rhombohedral BiRuO3 (R3c) by r²SCAN (remark: doubtful: it includes the strain energy of another functional's geometry) => formation energy -1.03 eV/atom
rhombohedral GaS (R-3m), nanosheet, 1 ML by PBE+D3(BJ) => formation energy -0.68 eV/atom
monoclinic Sc2InAlN4 (C2/m) by LDA (remark: doubtful: it includes the strain energy of another functional's geometry) => formation energy -1.68 eV/atom
monoclinic Mo2CoS4 (C2/m) by PBEsol (remark: doubtful: it includes the strain energy of another functional's geometry) => formation energy -0.75 eV/atom
monoclinic InGa2Al3N6 (Cm) by PET-MAD-S 1.6 (machine-learned potential) => formation energy -1.02 eV/atom
MgCd2Zn3O6 (P31m) by r²SCAN => formation energy -1.66 eV/atom
Ti3CN2 (P-3m1) by MACE-MPA-0 (machine-learned potential) => formation energy -1.51 eV/atom
trigonal Al2NP (P3m1) by r²SCAN => formation energy -0.81 eV/atom
hexagonal Pd6Si2Ge (P-6) by SCAN (remark: doubtful: it includes the strain energy of another functional's geometry) => formation energy -0.71 eV/atom
orthorhombic HfZr2GeO8 (Pmmm) by PBE (remark: doubtful: it includes the strain energy of another functional's geometry) => formation energy -2.89 eV/atom
1T-SnS2, nanosheet, 1 ML by MACE-MPA-0+D3(BJ) (machine-learned potential) => formation energy -0.46 eV/atom
monoclinic TaNbS4 (Cm) by PET-MAD-S 1.6 (machine-learned potential) (remark: doubtful: it includes the strain energy of another functional's geometry) => formation energy -1.21 eV/atom
BiSb3Te6, nanosheet by PET-OMAD-S (machine-learned potential) => formation energy -0.12 eV/atom
In2AlPSb2 (P3m1) by LDA (remark: doubtful: it includes the strain energy of another functional's geometry) => formation energy -0.11 eV/atom
L12 NbCo3 (Pm-3m) by MACE-MPA-0 (machine-learned potential) => formation energy -0.15 eV/atom; vs measured: NbCo3 (phase not stated): formation enthalpy -0.153 eV/atom (298 K)
monoclinic Ni3Sn2Bi2 (C2/m) by PBEsol => formation energy -0.14 eV/atom
orthorhombic Ge3Si7 (Imm2) by PBEsol => formation energy 0.01 eV/atom
orthorhombic Bi2SeSCl2 (Pmc21) by PBE+D3(BJ) => formation energy -0.76 eV/atom
orthorhombic WMoSe2Te2 (Pmn21) by r2SCAN+rVV10 (remark: doubtful: it includes the strain energy of another functional's geometry) => formation energy -0.37 eV/atom
monoclinic Ga2AlP3 (Cc) by PBEsol+D3 => formation energy -0.44 eV/atom
hexagonal CsCdBr3 (P63/mmc) by PET-MAD-S 1.6+D3(BJ) (machine-learned potential) => formation energy -1.68 eV/atom; vs measured: formation enthalpy -743 kJ/mol (powder, 298.1 K, solution calorimetry)
orthorhombic LaPtInSi2 (Pmm2) by rev-vdW-DF2 => formation energy -0.58 eV/atom
VMoCo3Ni (C2) by PET-OMat-S (machine-learned potential) => formation energy -0.04 eV/atom
GeFe2O4 (Fd-3m) by PBEsol => formation energy -1.33 eV/atom